DFT results

## Zr3W3C5 in Cm, +1% biaxial strain in the (001) plane
r2SCAN results
a-axis lattice constant: 5.580 angstrom
b: 9.649 angstrom
lattice constant c: 5.528 angstrom
volumetric mass density: 10.50 g/cm^3
nearest-neighbor distance averaged over all atoms: 2.125 angstrom
smallest first-neighbour distance of carbon: 2.046 angstrom

## AsSbSeTe2 in C2, at 4 GPa
PBEsol results
a-axis lattice constant: 9.909 angstrom
b: 7.411 angstrom
lattice constant c: 7.142 angstrom
volumetric mass density: 7.047 g/cm^3
nearest-neighbor distance averaged over all atoms: 2.638 angstrom
smallest first-neighbour distance of selenium: 2.460 angstrom

## CoNiCuAl<sub>2</sub> in #156, at 6 GPa
r2SCAN results
a-axis lattice constant: 3.875 angstrom
lattice constant c: 4.797 angstrom
volumetric mass density: 6.258 g/cm^3
nearest-neighbor distance averaged over all atoms: 2.347 angstrom
smallest first-neighbour distance of copper: 2.381 angstrom
longest Cu bond length in the first coordination shell: 2.754 angstrom

## CaTlInPbBr<sub>6</sub> in #146
HSE06 results
a-axis lattice constant: 8.023 angstrom
lattice constant c: 20.34 angstrom
volumetric mass density: 4.594 g/cm^3
nearest-neighbor distance averaged over all atoms: 3.014 angstrom

## Ta<sub>3</sub>Ti<sub>3</sub>WIr<sub>5</sub> in #35, at 10 GPa
r2SCAN results
a-axis lattice constant: 4.193 angstrom
b: 12.62 angstrom
lattice constant c: 6.793 angstrom
volumetric mass density: 16.93 g/cm^3
nearest-neighbor distance averaged over all atoms: 2.627 angstrom
smallest first-neighbour distance of tantalum: 2.715 angstrom

## Ag12CuIn3 in P4/mmm, +1.2% uniaxial strain along [110]
r2SCAN results
a-axis lattice constant: 4.176 angstrom
lattice constant c: 16.35 angstrom
volumetric mass density: 9.914 g/cm^3
nearest-neighbor distance averaged over all atoms: 2.885 angstrom
smallest first-neighbour distance of copper: 2.799 angstrom
longest Cu bond length in the first coordination shell: 2.970 angstrom

## BaZrN<sub>2</sub> in #166
r2SCAN results
a-axis lattice constant: 3.416 angstrom
lattice constant c: 18.91 angstrom
volumetric mass density: 6.688 g/cm^3
nearest-neighbor distance averaged over all atoms: 2.419 angstrom
smallest first-neighbour distance of nitrogen: 2.292 angstrom
longest N bond length in the first coordination shell: 2.292 angstrom

## C<sub>12</sub>H<sub>12</sub>CrO<sub>6</sub> in #146, at 1.5 GPa
r2SCAN+D3(BJ) results
a-axis lattice constant: 12.01 angstrom
lattice constant c: 6.597 angstrom
volumetric mass density: 1.839 g/cm^3
nearest-neighbor distance averaged over all atoms: 1.135 angstrom
smallest first-neighbour distance of hydrogen: 0.988 angstrom
longest H bond length in the first coordination shell: 1.092 angstrom
expt.: C12H12CrO6 (R3) at ambient pressure: a = 12.698, c = 6.858 Å (293 K, diffraction)

## Sr2Au3ZnGa4 in P-4m2
PBEsol results
a-axis lattice constant: 4.419 angstrom
lattice constant c: 10.56 angstrom
volumetric mass density: 8.941 g/cm^3
nearest-neighbor distance averaged over all atoms: 2.733 angstrom

## Ag<sub>2</sub>CuPO<sub>4</sub> in #1, +0.8% uniaxial strain along [001]
HSE06 results
a-axis lattice constant: 4.946 angstrom
b: 4.914 angstrom
lattice constant c: 5.519 angstrom
volumetric mass density: 5.819 g/cm^3
nearest-neighbor distance averaged over all atoms: 1.781 angstrom
smallest first-neighbour distance of silver: 2.322 angstrom

## HgGeSe in Pmn21, +2.4% biaxial strain in the (001) plane
PBEsol results
a-axis lattice constant: 3.834 angstrom
b: 7.279 angstrom
lattice constant c: 5.553 angstrom
volumetric mass density: 7.547 g/cm^3
nearest-neighbor distance averaged over all atoms: 2.753 angstrom
smallest first-neighbour distance of germanium: 2.600 angstrom

## 1T-platinum diselenide in #164, +1.5% biaxial strain in the (0001) plane
r2SCAN+D3(BJ) results
a-axis lattice constant: 3.789 angstrom
lattice constant c: 5.024 angstrom
volumetric mass density: 9.385 g/cm^3
nearest-neighbor distance averaged over all atoms: 2.527 angstrom
smallest first-neighbour distance of selenium: 2.527 angstrom
longest Se bond length in the first coordination shell: 2.527 angstrom
expt.: unstrained PtSe2 (CdI2 type, P-3m1): a = 3.732, c = 5.072 Å; unstrained PtSe2 (P-3m1): density 9.53 g/cm³